tetragonal AsAu2PSe8 (P-4) was studied in MACE-MPA-0 (machine-learned potential) (remark: doubtful: it relaxed to a cell whose proportions differ from the given one's by over 8%), where its lowest zone-center optical phonon frequency (negative if imaginary) equals -33.19 cm⁻¹.
Within MACE-MPA-0+D3(BJ) (machine-learned potential), C18H16Cl2N4O2S2 (P-1) (remark: doubtful: it relaxed to a cell whose proportions differ from the given one's by over 8%) is found to have a formation energy from the elements of -0.27 eV/atom.
CrFe2Ni5 (I4/mmm) (-2% biaxial strain in the (001) plane) was studied in MEAM (force field), where its E_strained − E_unstrained equals 7.497 meV per atom and its mean in-plane stress σ∥ (positive = tensile) equals -5.388 GPa.
orthorhombic C2MnY (Cmcm) (↑↑↓↓) was studied in LDA (remark: doubtful: it includes the strain energy of another functional's geometry), where its E − E(FM start) equals 8.703 meV per Mn atom.
trigonal Al6AsN2P3 (P3m1) (under 2 GPa) was studied in r2SCAN, where its cell length a equals 3.612 angstrom, its c-axis lattice parameter equals 17.90 angstrom, its theoretical density equals 2.938 g/cm³, its average distance from each atom to its closest neighbor equals 2.122 angstrom, its shortest center-to-vertex distance in the P coordination polyhedron equals 2.270 angstrom and its distance from P to its farthest first-shell neighbor equals 2.350 angstrom.
orthorhombic Ce2FeGe4 (Amm2) (uniaxial strain ∥ [100]: +1%) was studied in MACE-MPA-0 (machine-learned potential), where its E_strained − E_unstrained equals 0.697 meV per atom and its uniaxial normal stress (compression negative) equals 1.109 GPa.
Within HSE06, monoclinic Nb2Se3 (P21/m) ([001], [010] shear strain component = +4.5%) is found to have a theoretical band gap of 0.00 eV. As measured, unstrained Nb2Se3 (P21/m) has a band gap of 0 eV (a metal, no gap).
orthorhombic ordered ZnSn0.5Ge0.5N2 (Pmn21) was studied in WC, where its theoretical band gap equals 0.83 eV.
monoclinic MnSi2Zr2 (C2/m) was studied in r2SCAN, where its mean atomic volume equals 16.2 Å^3/atom.
rhombohedral lanthanum ferrite (R-3c) was studied in optB88-vdW, where its total magnetic moment per atom equals 0.65 Bohr magnetons per atom. Experiment gives LaFeO3 (orthorhombic perovskite, Pnma) a saturation moment per atom of 0.0088 μB (single crystal, in a saturating field, weak ferromagnetic moment of canted antiferromagnet).
tetragonal CoPt7 (I4/mmm) was studied in SevenNet-0 (machine-learned potential), where its mean atomic volume equals 15.3 Å^3/atom.
rhombohedral Al2In3N4Sb (R3m) (under 4.5 GPa) was studied in HLE17, where its density of states within about 0.2 eV of the Fermi energy equals 0.101 states/eV per atom.
Within PBEsol, monoclinic ordered In0.5Al0.5S (Cm) is found to have a shear sound speed (polycrystalline) of 2.107 km s⁻¹ and a θD from elastic constants of 243.0 K.
rhombohedral H6RhY (R-3m) was studied in PET-OMat-S (machine-learned potential), where its incompressibility equals 67 GPa.
monoclinic SnS (tin monosulfide) (P21/m) (-1% biaxial strain parallel to (001)) was studied in r2SCAN+rVV10, where its mean atomic volume equals 23.9 Å^3/atom. Experimentally, unstrained SnS (Pnma) has a volume of 24.31 Å³/atom (diffraction).
monoclinic Al2As2Ga3N3 (C2) was studied in HLE17 (remark: doubtful), where its hole effective mass (harmonic mean over directions) equals 1.888 m₀.
Within PBEsol, ZnHfO3 (I4/mcm) is found to have a mean atomic volume of 12.0 Å^3/atom.
CdAl4P4S (R3m) was studied in HSE06, where its formation energy from the elements equals -0.73 eV/atom.
cubic MnRu2Zn (Fm-3m) was studied in r2SCAN+SOC (remark: not the ground state; doubtful), where its theoretical band gap equals 0.00 eV.
Ti6InGaN2 (P4/mmm) was studied in PBEsol, where its mean atomic volume equals 13.9 Å^3/atom.
Within PBEsol, tetragonal MnNi2Pt (P4/mmm) (at the lattice parameters of MnPtPd2) is found to have a density of states within about 0.2 eV of the Fermi energy of 0.954 states/eV per atom, an avg. Fermi velocity vF of 2.812 10⁵ m/s, a spin polarization P close to the Fermi level of -25.98 %, a maximum local spin moment of 3.658 Bohr magnetons and an orbital magnetic moment of the most magnetic element of 0.039 Bohr magnetons.
Within r2SCAN0, triclinic AgCuGa2Se4 (P1) is found to have a theoretical band gap of 0.89 eV.
Within LDA, WPd2NiGe2 (P-4m2) (at 3 GPa) is found to have a density of states within about 0.2 eV of the Fermi energy of 0.989 states/eV per atom.
Pt2NiAg3 (C2/m) was studied in WC, where its density of states within about 0.2 eV of the Fermi energy equals 0.643 states/eV per atom.
Within PBEsol, orthorhombic Co5MoPt6 (Immm) (under 4 GPa) is found to have a theoretical band gap of 0.00 eV.
tetragonal AuBaMg (P4/nmm) was studied in PBEsol (remark: without LO-TO splitting), where its highest-frequency Γ mode without LO–TO splitting equals 250 cm⁻¹.
Within rVV10, CSe2 (P42/mnm) is found to have a formation energy from the elements of 0.70 eV/atom.
tetragonal FeGa2Ir3 (P4/mmm) was studied in PBEsol, where its mean atomic volume equals 13.5 Å^3/atom.
Within r2SCAN, tetragonal Co2MoNi (I-4m2) is found to have a formation energy from the elements of 0.07 eV/atom.
Within r2SCAN, hexagonal Ge (germanium) (P63/mmc) is found to have a density of states within about 0.2 eV of the Fermi energy of 0.431 states/eV per atom and an avg. Fermi velocity vF of 13.11 10⁵ m/s.
trigonal Ga2LaMgNi2 (P-3m1) (+0.8% biaxial strain parallel to (0001)) was studied in r2SCAN, where its strain component in the direction normal to (0001) equals -0.473 %.
Al3As2Sb (P-3m1) was studied in PBEsol, where its mean atomic volume equals 19.8 Å^3/atom.